Calculated properties

Calculations on a neutral Au vacancy (4-fold site) in CsAuBr3 perovskite (I4/mmm) (30-atom cell) with GGA-PBE yield a net spin magnetic moment per cell of 1 Bohr magnetons and a highest spin moment of any atom of 0.233 Bohr magnetons.
With GGA-PBEsol, we obtain for TiNi₂Al₃ (P3̄m1) an average DOS within approximately ±0.2 eV of the Fermi level of 0.827 states/eV per atom.
With PW91, we obtain for NiPtPdAu (Cm) (remark: doubtful: the average over energy may be far from the value at the Fermi level itself, and can even change the other way) an average DOS within approximately ±0.4 eV of the Fermi level of 1.290 states/eV per atom and a spin polarization near E_F of -44.71 %.
Calculations on a 2D form of BiTeCl (P6₃mc) (3 layers) with RPBE+D3 (remark: doubtful) yield an EA of 6.49 eV.
With MACE-MPA-0 (machine-learned potential), we obtain for Pb substituting for Al (site 2 of 4) in GaAl4PSb4 (R3m) (1 in 16) a ΔE_sub of 0.71 eV.
With rVV10, we obtain for MgO a bulk modulus K of 153 GPa. As measured, it has a bulk modulus of 160 GPa (cubic).
Calculations on Cu incorporated on the Mg sublattice (site 2 of 2) in ordered Cd₀.₂₅Mg₀.₇₅O (P4̄m2) (1 in 12) with r²SCAN yield a net spin magnetic moment per cell of 1 Bohr magnetons and a highest spin moment of any atom of 0.663 Bohr magnetons.
With GGA-PBE, we obtain for ordered In₁.₅Ga₀.₅O₃ (R3) a lattice parameter along the a axis of 5.448 Å and a unit-cell edge length c of 14.43 Å.
Calculations on Mn substituting for W in WTiSi2 (P-6m2) (1 in 9) with r²SCAN yield an average DOS within approximately ±0.4 eV of the Fermi level of 0.486 states/eV per atom.
Calculations on a (010) slab of Ca₂CuO₃ (Immm) (7.6 Å film) with revPBE yield a calculated band gap of 0.58 eV. Experimentally, bulk Ca2CuO3 (Immm) has a band gap of 1.7 eV (electron spectroscopy).
Calculations on Zn2Cd3S4Te (I-4m2) with r²SCAN yield a directional harmonic mean hole mass ⟨1/m_h*⟩⁻¹ of 0.517 m0 and a ΔE_mix vs. I4̄m2 Zn₅S₄Te and I4̄m2 Cd₅S₄Te of 15.03 meV per atom.
Calculations on HfTi₂Nb₃C₆ (C2/m) with MACE-MPA-0 (machine-learned potential) yield a Hill shear modulus of 190.0 GPa, a Young's modulus (Voigt–Reuss–Hill average) of 468.0 GPa and a highest Γ-point phonon frequency of the simulation cell of 714.4 cm-1.
With GGA-PBE, we obtain for a (001) slab of wolframite NiWO₄ (9.9 Å film) an ionisation energy of 7.29 eV.
With WC, we obtain for the (100) surface of Ga5AsSb4 (Imm2) (4.3 Å film) an ionisation energy of 4.85 eV.
Calculations on rock salt TiC (Fm3̄m) with SevenNet-0 (machine-learned potential) yield a volume per atom of 10.2 Å3/atom. In experiments on it, the volume is 10.13 Å³/atom (diffraction).
With HSE06@PBE, we obtain for a 2D form of Ga₆Te₅Se (remark: doubtful) an EA of 3.54 eV.
With GGA-PBE, we obtain for Ca₂ZnCdO₄ (P4̄2m) a volume per atom of 16.0 Å3/atom.
With vdW-DF, we obtain for the (11-20) surface of ilmenite-type ZnGeO3 (R-3) (7.5 Å film) a calculated E_g (direct) of 2.138 eV.
With GGA-PBEsol, we obtain for SnSiO4 (Pmn21) a volume per atom of 10.0 Å3/atom.
Calculations on Bi2Sb2S3Se3 (Cm) with r2SCAN+D3(BJ) yield a volume per atom of 26.5 Å3/atom.
With PBE+D3(BJ), we obtain for a 2D form of beta-TeO₂ (Pbca) (1 layer) a conduction-band effective mass of 0.52 m0.
With PBE+D3, we obtain for CdGeBr6 (R3) a calculated band gap of 1.40 eV.
With GGA-PBEsol, we obtain for a (112̄0) slab of TiAl₄ (R3̄m) (5.9 Å film) (remark: doubtful) an average DOS within approximately ±0.2 eV of the Fermi level of 0.720 states/eV per atom.
Calculations on the (010) surface of Ag2CuSn (Pm) (20.6 Å film) with GGA-PBEsol yield an electron work function of 4.56 eV.
With r²SCAN, we obtain for a neutral vacant Ag site (next to 8 Ag and 4 Al) in AlAg (P4/mmm) (24-atom cell) (remark: doubtful) an average DOS within approximately ±0.4 eV of the Fermi level of 0.305 states/eV per atom.
Calculations on Mn3Si (Fm-3m) with GGA-PBE (remark: doubtful) yield a volume per atom of 11.2 Å3/atom. In the lab, it shows a volume of 11.67 Å³/atom (diffraction).
With GGA-PBE, we obtain for a (112̄0) slab of PdCoOSe (R3m) (6.3 Å film) an electron work function of 4.97 eV.
Calculations on a neutral Mo vacancy (site 4 of 4) in Nb3Mo5N8 (Pmm2) (32-atom cell) with GGA-PBE yield an average DOS within approximately ±0.4 eV of the Fermi level of 0.394 states/eV per atom.
Calculations on AuAsP2Se7 (C2) with GLLB-SC yield a calculated band gap of 1.17 eV.
Calculations on a (001) slab of scheelite-type CaZnF₄ (8.4 Å film) with LDA yield an EA of 3.92 eV.
Calculations on Ru incorporated on the Os sublattice in A15 Mo₃Os (1 in 8) with r2SCAN+rVV10 (remark: doubtful: it includes the strain energy of another functional's geometry) yield a ΔE_sub of 0.16 eV.
Calculations on a neutral Ga-on-As antisite defect in InGaPAs (P3m1) (36-atom cell, from the pure elements) with PET-OMat-S+D3(BJ) (machine-learned potential) yield a formation energy E_f of 1.87 eV.